{"formula": "GaAl3P3As", "sg": "R3m", "case": "+3% uniaxial strain along [0001]", "xc": "PBEsol", "mean transverse strain [%]": -0.587}
{"formula": "TaSbO5", "sg": "Amm2", "xc": "RPBE", "hole mass (harmonic mean over directions) [m_e]": 2.010}
{"formula": "Pb3ZrSn2O9", "sg": "Pmm2", "xc": "mBJ", "hole mass (harmonic mean over directions) [m_e]": 0.882}
{"formula": "Pb2ZrHfO6", "sg": "Cm", "xc": "PBE", "elastic Debye temperature [K]": 345.0}
{"formula": "CdRhGe3", "sg": "I4mm", "xc": "PET-OMat-S (machine-learned potential)", "bulk modulus [GPa]": 78}
{"formula": "PtNi3Ti2Si2", "sg": "Pm", "case": "+2.4% uniaxial strain along [001]", "xc": "PBEsol", "density of states within about 0.2 eV of the Fermi level [states/eV per atom]": 0.450, "energy relative to the unstrained cell [meV/atom]": 2.489, "uniaxial stress, positive in tension [GPa]": 2.725}
{"formula": "Zr2Nb4C3N3", "sg": "P3m1", "xc": "MACE-MPA-0 (machine-learned potential)", "lowest optical phonon at the zone centre (negative if imaginary) [cm⁻¹]": 80.11}
{"formula": "CrNiAs", "sg": "P-62m", "case": "+4.5% shear strain between [11-20] and [1-100]", "xc": "r2SCAN", "density of states within about 0.2 eV of the Fermi level [states/eV per atom]": 0.262, "spin polarisation near the Fermi level [%]": 6.67, "largest spin moment on one atom [μB]": 3.358, "measured": "unstrained CrNiAs (P-62m): ordered moment = 1.25 μB (powder, for Cr, neutron diffraction)"}
{"formula": "L12 Pt3Zn", "sg": "Pm-3m", "case": "+3% uniaxial strain along [001]", "xc": "r2SCAN", "volume [Å³/atom]": 14.9, "measured": "unstrained Pt3Zn (Pm-3m): volume = 14.75 Å³/atom (diffraction)"}
{"formula": "Na3Cr3GeO8", "sg": "P2/m", "case": "+2% uniaxial strain along [010]", "xc": "PET-OMat-S (machine-learned potential)", "energy relative to the unstrained cell [meV/atom]": 3.456, "uniaxial stress, positive in tension [GPa]": 4.863}
{"formula": "diopside (CaMgSi2O6)", "sg": "C2/c", "case": "+2% biaxial strain in the (001) plane", "xc": "HSE06@PBE", "computed band gap [eV]": 7.02}
{"formula": "Sr2TiMnO6", "sg": "P4/mmm", "case": "at 8 GPa", "xc": "PBE", "remark": "not the ground state", "largest spin moment on one atom [μB]": 2.564}
{"formula": "FeSi-type OsSi", "sg": "P213", "xc": "PET-OMat-S (machine-learned potential)", "remark": "without LO-TO splitting", "highest zone-center phonon frequency [cm-1]": 468}
{"formula": "Ge2STe", "sg": "Cm", "case": "-1.2% uniaxial strain along [100]", "xc": "PBE", "energy relative to the unstrained cell [meV/atom]": 0.308, "uniaxial stress, positive in tension [GPa]": -0.330}
{"formula": "ScGa5N6", "sg": "Cm", "xc": "PBEsol", "hole mass (harmonic mean over directions) [m_e]": 1.240}
{"formula": "Ir2PtCoSi4", "sg": "Pm", "xc": "PBE", "density of states within about 0.2 eV of the Fermi level [states/eV per atom]": 0.249}
{"formula": "MgZnO2", "sg": "P4/mmm", "case": "+1% biaxial strain in the (001) plane", "xc": "rigid-ion Morse (force field)", "energy relative to the unstrained cell [meV/atom]": 1.852, "mean in-plane stress, positive in tension [GPa]": 3.105}
{"formula": "W2MoS6", "sg": "Cm", "case": "-1.2% biaxial strain in the (001) plane", "xc": "PBE+D3(BJ)", "remark": "doubtful", "mean electron effective mass [m_e]": 0.55}
{"formula": "ScInO3", "sg": "R3c", "xc": "PBE", "remark": "without LO-TO splitting", "highest zone-center phonon frequency [cm-1]": 609}
{"formula": "Bi4SeTe5", "case": "sheet, +1% uniaxial strain along a shortest lattice vector", "xc": "PBE", "remark": "doubtful", "hole mass (harmonic mean over directions) [m_e]": 0.729}
{"formula": "Pb3Ge2", "sg": "R-3m", "xc": "r2SCAN", "remark": "doubtful: it includes the strain energy of another functional's geometry", "formation energy [eV/atom]": 0.32}
{"formula": "zinc-blende InAs", "sg": "F-43m", "case": "+2.25% biaxial strain in the (110) plane", "xc": "PBEsol+D3(BJ)-ATM", "volume [Å³/atom]": 28.2, "measured": "unstrained InAs (F-43m): volume = 27.79 Å³/atom (diffraction)"}
{"formula": "W3MoO12", "sg": "Pmm2", "xc": "HSE06", "computed band gap [eV]": 1.46}
{"formula": "AgBiPCl", "sg": "Pmn21", "case": "-0.75% uniaxial strain along [100]", "xc": "PBE+D3(BJ)", "energy relative to the unstrained cell [meV/atom]": 0.227, "uniaxial stress, positive in tension [GPa]": -0.420}